Calculated properties

Crystal, Space group, Theory, Result, experimental value
kesterite-type copper magnesium tin selenide, -, DFT (r2SCAN), zz component of the Se electric-field-gradient tensor in its principal axis system 27.5 ×10²¹ V/m²; (Vxx − Vyy)/Vzz at the Se site 0.17, -
K4HgNp3O12, Im-3m, DFT (r2SCAN), nearest-neighbour Np–O distance 1.92 Å; nearest-neighbour Hg–O distance 2.35 Å; nearest-neighbour K–O distance 3.02 Å, -
AgBi3O2(PO4)2, P1, DFT (r2SCAN), energy separation ΔE to the next valence band 0.60 eV, -
cubic radium chloride, Fm-3m, r2SCAN+rVV10 shifted to the HSE06 gap, direct absorption onset at α = 10 μm⁻¹ 7.32 eV; direct absorption coefficient at 589 nm 0.00 per μm; theoretical maximum power conversion efficiency of a 0.5 μm thick solar cell from direct absorption 0.0 %, -
tetragonal Sr3CaMn2O8, P4mm, r2SCAN+U, DOS effective mass md* of the conduction band 1.4 mₑ; conduction-band effective DOS at room temperature 4.1e+19 cm⁻³; CB1–CB2 separation within the CBM spin channel 0.01 eV; hole effective mass mp* 2.1 mₑ; density-of-states mass md* for holes 3.8 mₑ; valence band effective density of states Nv at room temperature 1.9e+20 cm⁻³, -
triclinic B17H17S2, P-1, r2SCAN+rVV10, mean atomic volume 9.5 Å3/atom, "volume 9.84 Å³/atom (150 K, diffraction)"
trigonal SrLaTe2, P-3m1, r2SCAN+rVV10, reflectance at a wavelength of 450 nm 18 %; reflectance at a wavelength of 550 nm 12 %; reflectance at a wavelength of 633 nm 14 %; reflectance at a wavelength of 650 nm 14 %, -
6H-CaAlSi, P63/mmc, DFT (r2SCAN), absorption cross section per unit volume of a small sphere in water from 400 to 700 nm 14 μm²/μm³; absorption cross section per unit volume of a small sphere in water from 700 to 1350 nm 9.3 μm²/μm³, -
KCaMnCl6, C2/c, r2SCAN+U+rVV10, average spin moment per Mn atom including induced moments 4 μB, -
LiCm(CO3)2, C2/c, DFT (r2SCAN), depth of the opposite-spin VBM below the overall VBM 0.61 eV; CBM offset between the two spin channels 1.09 eV, -
monoclinic Li2AgPbCl6, C2/c, r2SCAN+rVV10, formation energy per atom -1.42 eV per atom, -
monoclinic Li2LaYTe4, P2/m, r2SCAN+rVV10, mh* normal to the bc plane 0.29 mₑ; hole effective mass along the c axis 1.6 mₑ; effective hole mass parallel to b 1.6 mₑ, -
tetragonal Pd7SnP2, I4/mmm, DFT (r2SCAN), nearest-neighbour Pd–P distance 2.39 Å; nearest-neighbour Pd–Sn distance 2.82 Å, -
tetragonal ZrPd9Al2, P4/mmm, DFT (r2SCAN), "plasma frequency 3.64 eV; rms electron group velocity at EF 3.84 ×10⁵ m/s; resistivity–mean free path product (ρλ) 16.8 ×10⁻¹⁶ Ω m²; ħω_p,min 2.94 eV; largest principal plasma frequency 3.94 eV; ρ0λ along the best axis 15.6 ×10⁻¹⁶ Ω m²", -
Sr2ScPd3Sb4, P-4m2, DFT (r2SCAN), ε′(633 nm) 6.6; ε″(633 nm) 8.8, -
Ba3Nb2S7, I4/mmm, r2SCAN+rVV10, Fermi-level DOS projected onto Ba 5d orbitals (per eV per Ba atom) 0.050; Fermi-level DOS projected onto Nb 4d orbitals (per eV per Nb atom) 0.92; Fermi-level DOS projected onto S 3p orbitals (per eV per S atom) 0.087, -
orthorhombic RbNaCuF6, Ima2, DFT (r2SCAN), abs(CQ) for Na 5.29 MHz; highest ν_NQR(Na) 2.71 MHz; zz component of the Cu electric-field-gradient tensor in its principal axis system -2.24 ×10²¹ V/m²; (Vxx − Vyy)/Vzz at the Cu site 0.05; abs(CQ) for Cu 11.9 MHz; highest ν_NQR(Cu) 5.96 MHz, -
trigonal GdTiSbO6, P312, DFT (r2SCAN), mh* (ab plane) 8.1 mₑ; hole effective mass along the c axis 1.9 mₑ, -
orthorhombic MgIn, Pmma, DFT (r2SCAN), abs(CQ) for In 57.8 MHz; highest ν_NQR(In) 9.64 MHz, -
SrGa2(SeO3)4, P-1, DFT (r2SCAN), nearest-neighbour Se–O distance 1.69 Å; nearest-neighbour Ga–O distance 1.93 Å; nearest-neighbour Sr–O distance 2.57 Å, -
Cr3Ge, Pm-3n, DFT (r2SCAN), ⟨V_Bader⟩(Cr) 11.5 Å³; ⟨V_Bader⟩(Ge) 16.6 Å³, -
CsNa5Te3, Cmcm, r2SCAN+rVV10, calculated direct band gap 2.51 eV; bandgap calculated with spin–orbit coupling (SOC) 2.32 eV, -
rhombohedral V3O3(PO4), R3m, hybrid DFT (HSE06), calculated direct band gap 2.96 eV, -
RbSnPS4, P21/m, r2SCAN+rVV10, formation energy per atom -0.75 eV per atom, -